Calculated properties

According to LDA, Ru at a substitutional site (12-fold site) in A15 chromium metal (1 out of 32) has a density of electronic states g(E) within roughly 0.4 eV on either side of the Fermi level of 0.921 states/eV per atom.
At the HSE06 level, a neutral Au vacancy defect (next to 4 Ag and 8 Au) in Au3Ag in #65 (32-atom simulation cell) shows a density of electronic states g(E) within roughly 0.4 eV on either side of the Fermi level of 0.230 states/eV per atom.
As measured, Zr3Ir (I-42m) has a volume of 20.59 Å³/atom (diffraction). According to r²SCAN, Zr3Ir in I-42m has a V/N of 20.7 Å3/atom.
According to PBEsol, As at the N position (next to 4 Ta) in ZrTa2N4 in #63 (6.25% As substitution) (remark: doubtful: the cell isn't fully relaxed) has a density of electronic states g(E) within roughly 0.4 eV on either side of the Fermi level of 0.276 states/eV per atom.
According to EAM (force field), MgAu4CuAl2 in #166 has an elastic constant C11 of 143.2 GPa, an elastic constant C12 of 90.27 GPa, an elastic constant C13 of 72.20 GPa, an elastic constant C33 of 139.3 GPa and an elastic constant C44 of 4.98 GPa.
At the PBEsol level, Nb5Ge in Cmmm shows a density of electronic states g(E) within roughly 0.2 eV on either side of the Fermi level of 0.839 states/eV per atom, an arithmetic mean of the Voigt and Reuss shear moduli of 35.77 GPa, a Young's modulus (Voigt–Reuss–Hill average) of 100.8 GPa, a ν_H of 0.408, a polycrystalline P-wave velocity of 5.141 km/s and a polycrystalline transverse sound velocity of 2.023 km/s.
When undoped CuGaS2 (I-42d) is measured, the band gap is 2.33 eV. At the HISS level, Se at the Ga position in chalcopyrite copper gallium disulfide (10% Se substitution) shows a calculated widest DOS gap near the Fermi level E_F of 1.284 eV, a calculated energy separation between the highest filled and lowest empty states of 1.157 eV, a total spin moment per cell of 1 Bohr magnetons and a maximum local spin moment of 0.332 Bohr magnetons.
According to HSE06, Ge at the Bi position in CsLiTlBi in #160 (1 out of 8) (remark: doubtful: it includes the strain energy of another functional's geometry) has a substitutional energy of 1.44 eV.
At the HSE06 level, Sb at the Pb position (site 2 of 7) in Pb7SnSe3Te5 in #1 (1 out of 14) (remark: doubtful: it includes the strain energy of another functional's geometry) shows a substitutional energy of 1.59 eV.
At the MN15-L level, NbCuAl in I4mm shows a density of electronic states g(E) within roughly 0.4 eV on either side of the Fermi level of 0.384 states/eV per atom.
According to LDA, scheelite-type calcium molybdate(001) (8.5 Å thin film) has a surface formation energy of 0.73 J/m2.
According to vdW-DF2, a thin film exposing the (100) face of MgPt2In (approximately 8 Å in thickness, {110}-oriented with respect to the parent tetragonal axes) has a calculated band gap of 0.00 eV.